crystal, space group, case, theory, result, measured
TaSi6C7, R3m, -, PET-OMat-S (machine-learned potential), G_H 130.2 GPa; Young's modulus E in the Hill approximation 322.0 GPa; C11 426.8 GPa; C12 94.44 GPa; C13 77.63 GPa; C33 478.2 GPa, -
Si2GeSn, P3m1, uniaxially strained by -0.75% along [1-100], r²SCAN, cell volume per atom 24 Å^3/atom, -
CuAlSn2O6, R3, -, GGA-PBE, lattice parameter along the a axis 5.329 Å; length of lattice vector c 13.84 Å; density 6.207 g/cm³; average nearest-neighbor distance 1.998 Å, -
Fe3Co2Ni, P2/m, "biaxial ε_∥ = +1%, (100) plane", DFT-LDA, net magnetic moment μ 2.1 Bohr magnetons per atom, -
MoSi2-type AlAu2, I4/mmm, -, GGA-PBE, "density 13.78 g/cm³; average nearest-neighbor distance 2.709 Å; lattice parameter along the a axis 3.059 Å; length of lattice vector c 10.84 Å; ⟨d_NN⟩ (Al site, 8-fold coordination) 2.709 Å", -
Ni2GeSi, P21, "biaxial ε_∥ = -2.4%, (001) plane", GGA-PBEsol, lattice parameter along the a axis 4.476 Å; b-axis length 4.417 Å; length of lattice vector c 4.790 Å; density 7.652 g/cm³; average nearest-neighbor distance 2.342 Å; distance from nickel to the closest atom in its first coordination shell 2.316 Å, -
TaOSe, Cmmm, -, r²SCAN, DOS near E_F (about ±0.2 eV) 0.412 states/eV per atom, -
Sb10Te3, R-3m, -3% biaxial strain in the (0001) plane, GGA-PBEsol, lattice parameter along the a axis 4.186 Å; length of lattice vector c 76.42 Å; density 6.874 g/cm³; average nearest-neighbor distance 2.950 Å; distance from tellurium to the closest atom in its first coordination shell 2.997 Å; longest center-to-vertex distance in the Te coordination polyhedron 3.401 Å, "unstrained Sb10Te3 (R-3m): a = 4.289, c = 75.51 Å (293 K, diffraction)"
cubic perovskite BaTiO3, -, uniaxially strained by +3% along [111], PET-OMAD-S (machine-learned potential), energy difference ΔE with respect to the unstrained lattice 10.02 meV/atom; applied uniaxial stress (σ > 0 for tension) 8.400 GPa, -
CuAgCl2, P-4m2, at 2 GPa, PBE0, theoretical bandgap energy 2.8 eV, -
In2GaAlAs4, R3m, -, SevenNet-l3i5 (machine-learned potential), cell volume per atom 27 Å^3/atom, -
Sr2TiSnO6, Fm-3m, "biaxial ε_∥ = +2%, (001) plane", GGA-PBEsol, density 5.615 g/cm³; average nearest-neighbor distance 2.136 Å; distance from tin to the closest atom in its first coordination shell 2.015 Å; longest center-to-vertex distance in the Sn coordination polyhedron 2.072 Å; (001) out-of-plane strain -1.115 %, -